formula; symmetry; case; method; result; observed
wurtzite aluminium nitride; P6₃mc; start: r²SCAN; GW (G₀W₀@r2SCAN); calculated band gap 6.37 eV; band gap 6.0 eV (direct)
SrLaCuMnO₆; Cm; -; r²SCAN; "largest local moment 2.44 μB; saturation magnetization 0.00 T"; -
KMoO₃; Pm3̄m; wavelength: 1064, thickness: 10; r2SCAN, for the best-conducting or the mean polarisation; first plasmon energy E_p (best-conducting or mean polarisation) 2.15 eV; -
LiFePO4; Pnma; -; r²SCAN; "largest local moment 3.39 μB; saturation magnetization 0.00 T; energy change from FM to the most stable non-FM ordering -20 meV per magnetic atom"; ordered moment 3.8 μB (olivine, for Fe, neutron diffraction), saturation moment per atom 0.6286 μB (orthorhombic olivine, single crystal, in a saturating field, 5 K, pulsed-field magnetization)
MgZn2O3; R3m; -; AMSET in r2SCAN; "carrier mobility μ for electrons at 300 K 222 cm²/(V s); 300 K hole drift mobility 10 cm²/(V s)"; -
ordered Ga₀.₂₅Al₀.₇₅N; I4̄2m; -; r²SCAN; calculated band gap 3.98 eV; Ga0.25Al0.75N (alloy, wurtzite, P63mc): band gap 5.25 eV (film, 300 K, deep-UV photoluminescence)
zinc-blende gallium(III) antimonide; F4̄3m; field: 1.5; Kwant; quantum tunnelling current density J_tun 6072.4 kA/cm²; -
rhombohedral CsGeCl3; R3m; temperature: 800; PET-MAD corrected by r2SCAN, by classical dynamics at 300 K; linear thermal expansion coefficient at 300 K from molecular dynamics with a DFT-corrected potential 76.1 ppm/K; -
cubic perovskite SrNbO₃; -; -; r²SCAN; "density 5.76 g cm⁻³; decomposition energy (negative if stable) 4 meV per atom; atomisation energy per atom 6.44 eV atom⁻¹; density of states at the Fermi energy 0.24 per eV per atom"; -
ordered Mg₀.₇₅Zn₀.₂₅O; I4/mmm; -; r2SCAN, averaged at 300 K; average hole effective mass 0.86 m_0; -
β-elemental tin; -; resistance: 4, gap: 0.67; a qubit's simulation; qubit's frequency 28.9 GHz; -
Pb₃Bi; Pm3̄m; mu star: 0.09; anisotropic Eliashberg theory in PBEsol with spin-orbit coupling; superconducting temperature by anisotropic Eliashberg theory with spin-orbit coupling 9.0 K; -